First-principles data

r2SCAN gives ZnCr2GeO6 (R3) a unit cell dimension a of 5.002 angstrom and a length of lattice vector c of 13.54 angstrom.

r2SCAN+D3(BJ) gives 1T-niobium ditelluride (P-3m1) a unit cell dimension a of 3.687 angstrom and a length of lattice vector c of 6.851 angstrom. In experiments on NbTe2 (P-3m1), a = 3.66 Å (nanostructure).

r2SCAN gives a Cu substitutional on Au (Cu<sub>Au</sub>) in LiAuP<sub>2</sub> (Cc) (1 out of 10) a unit cell dimension a of 6.400 angstrom, a b lattice parameter of 9.651 angstrom, a length of lattice vector c of 5.439 angstrom, an average distance from the dopant site to its 2 nearest neighbors of 2.251 angstrom and a relative variation of the volume per atom of -0.978 %.

r2SCAN predicts that a Ta substitutional on Zr (Ta<sub>Zr</sub>) (14-fold site) in Zr<sub>6</sub>CoGa<sub>2</sub> (P-62m) (x_Ta = 8.33%) has a unit cell dimension a of 7.766 angstrom, a length of lattice vector c of 3.363 angstrom, an average distance from the dopant site to its 2 nearest neighbors of 2.472 angstrom and a relative variation of the volume per atom of -1.456 %.

r2SCAN predicts that Ge substituting for Sb (site 2 of 4) in GaAl2PSb2 (P1) (1 in 8) has a unit cell dimension a of 4.118 angstrom, a b lattice parameter of 7.245 angstrom, a length of lattice vector c of 11.06 angstrom, an average distance from the dopant site to its 4 nearest neighbors of 2.463 angstrom and a relative variation of the volume per atom of -2.104 %.

PBEsol gives a Pt substitutional on Ir (Pt<sub>Ir</sub>) in FeIr<sub>3</sub> (Pm-3m) (x_Pt = 16.7%) a unit cell dimension a of 3.791 angstrom, an average distance from the dopant site to its 12 nearest neighbors of 2.680 angstrom and a relative variation of the volume per atom of 3.603 %.

PBEsol predicts that a Sb substitutional on Si (Sb<sub>Si</sub>) (site 4 of 4) in silica (C2) (x_Sb = 12.5%) has a unit cell dimension a of 7.829 angstrom, a b lattice parameter of 11.47 angstrom, a length of lattice vector c of 4.938 angstrom, an average distance from the dopant site to its 4 nearest neighbors of 1.982 angstrom and a relative variation of the volume per atom of 1.533 %.

r2SCAN predicts that Y substituting for V (site 1 of 3) in Ba5V5O14 (P-3m1) (1 in 5) has a unit cell dimension a of 5.832 angstrom, a length of lattice vector c of 12.42 angstrom, an average distance from the dopant site to its 6 nearest neighbors of 2.202 angstrom and a relative variation of the volume per atom of 5.351 %.

r2SCAN predicts that a Pt substitutional on Pd (Pt<sub>Pd</sub>) in MnP-type palladium monosilicide (1 out of 16) has a unit cell dimension a of 5.598 angstrom, a b lattice parameter of 3.444 angstrom, a length of lattice vector c of 6.134 angstrom, an average distance from the dopant site to its 10 nearest neighbors of 2.672 angstrom and a relative variation of the volume per atom of 0.148 %.

r2SCAN predicts that Cs substituting for Ba (site 1 of 3) in Ba6Ga2O (P21/c) (1 in 24) has a unit cell dimension a of 7.796 angstrom, a b lattice parameter of 8.359 angstrom, a length of lattice vector c of 13.44 angstrom, a mean shortest interatomic distance from the doping site of 3.257 angstrom and a relative variation of the volume per atom of 1.560 %.

r2SCAN predicts that a substitutional arsenic impurity at the selenium site in a sheet of Ga4TeSeS2 (1 in 4) has a unit cell dimension a of 3.788 angstrom, a b lattice parameter of 6.515 angstrom, a thickness between the outermost atoms of 4.997 angstrom, an average distance from the dopant site to its 3 nearest neighbors of 2.421 angstrom and a ΔA<sub>atom</sub>/A<sub>atom</sub> of 0.905 %.

r2SCAN predicts that Co substituting for Ni in PdNiF6 (R-3) (1 in 4) has a unit cell dimension a of 4.904 angstrom, a length of lattice vector c of 13.51 angstrom, an average distance from the dopant site to its 6 nearest neighbors of 1.948 angstrom and a relative variation of the volume per atom of 0.776 %.

r2SCAN predicts that a Co substitutional on Rh (Co<sub>Rh</sub>) (site 4 of 4) in W<sub>2</sub>Rh<sub>9</sub>Zn (P4/mmm) (x_Co = 5.56%) has a unit cell dimension a of 3.816 angstrom, a length of lattice vector c of 11.41 angstrom, an average distance from the dopant site to its 12 nearest neighbors of 2.663 angstrom and a relative variation of the volume per atom of -0.991 %.

r2SCAN gives CaPt<sub>2</sub> (P6<sub>3</sub>/mmc) a unit cell dimension a of 5.398 angstrom and a length of lattice vector c of 8.909 angstrom.

r2SCAN gives a Hf substitutional on Sc (Hf<sub>Sc</sub>) in wolframite-type scandium tantalate (1 out of 4) a unit cell dimension a of 4.803 angstrom, a b lattice parameter of 5.711 angstrom and a length of lattice vector c of 5.140 angstrom.

r2SCAN+D3(BJ) gives P substituting for Se (site 6 of 6) in TiSnTaSe6 (P3m1) (1 in 24) a unit cell dimension a of 3.626 angstrom, a length of lattice vector c of 18.43 angstrom, an average distance from the dopant site to its 3 nearest neighbors of 2.449 angstrom and a relative variation of the volume per atom of -0.337 %.

r2SCAN predicts that a Li substitutional on Mg (Li<sub>Mg</sub>) in MgYAlGe<sub>2</sub> (P3m1) (x_Li = 25%) has a unit cell dimension a of 4.242 angstrom, a length of lattice vector c of 6.903 angstrom, an average distance from the dopant site to its 7 nearest neighbors of 2.742 angstrom and a relative variation of the volume per atom of -1.170 %.

PBEsol gives Mn4FeAl5 (P4/mmm) a unit cell dimension a of 2.792 angstrom, a length of lattice vector c of 15.90 angstrom, a crystal density of 5.497 g/cm³, an avg. NN distance r<sub>NN</sub> of 2.519 angstrom and a separation of the closest pair of atoms of 2.422 angstrom.

r2SCAN gives a Pt substitutional on Pd (Pt<sub>Pd</sub>) (9-fold site) in BaPd<sub>5</sub>Ga<sub>2</sub> (Immm) (1 out of 20) a unit cell dimension a of 4.035 angstrom, a b lattice parameter of 7.109 angstrom, a length of lattice vector c of 10.34 angstrom, an average distance from the dopant site to its 9 nearest neighbors of 2.804 angstrom and a relative variation of the volume per atom of -0.019 %.

HSE06 predicts that C substituting for Si (7-fold site) in Fe3Al2Si3 (P-1) (8.33% C) has a unit cell dimension a of 4.484 angstrom, a b lattice parameter of 6.252 angstrom, a length of lattice vector c of 7.322 angstrom, an average distance from the dopant site to its 7 nearest neighbors of 2.269 angstrom and a relative variation of the volume per atom of -1.566 %.

r2SCAN+D3(BJ) gives gallium selenide (Cm) a unit cell dimension a of 6.502 angstrom, a b lattice parameter of 3.758 angstrom, a length of lattice vector c of 8.322 angstrom, a crystal density of 5.032 g/cm³, an avg. NN distance r<sub>NN</sub> of 2.443 angstrom and an average nearest-neighbor distance around Se (CN = 3) of 2.456 angstrom. When GaSe (hexagonal) is measured, the density is 5.03 g/cm³ (300 K).

r2SCAN gives La<sub>2</sub>Al<sub>2</sub>Se (R-3m) a unit cell dimension a of 4.388 angstrom, a length of lattice vector c of 24.27 angstrom, a crystal density of 5.055 g/cm³, an avg. NN distance r<sub>NN</sub> of 2.886 angstrom and a separation of the closest pair of atoms of 2.550 angstrom.

r2SCAN predicts that RuAl2 (I4/mmm) has a unit cell dimension a of 3.122 angstrom and a length of lattice vector c of 8.435 angstrom.

r2SCAN+D3(BJ) gives a Se substitutional on Te (Se<sub>Te</sub>) in Hf<sub>3</sub>S<sub>5</sub>Te (P3m1) (1 out of 4) a unit cell dimension a of 3.669 angstrom, a length of lattice vector c of 18.12 angstrom, an average distance from the dopant site to its 3 nearest neighbors of 2.654 angstrom and a relative variation of the volume per atom of -0.704 %.